DFT results

* HgSe [P3221]: PBEsol atomic volume 25.4 Å^3/atom [experiment: HgSe (F-43m): volume = 28.07 Å³/atom (diffraction)]
* Ti₃C₂Si MAX phase, under biaxial strain of +3% in the (101̄0) plane: LDA density of states within about 0.4 eV of the Fermi energy 0.335 states/eV per atom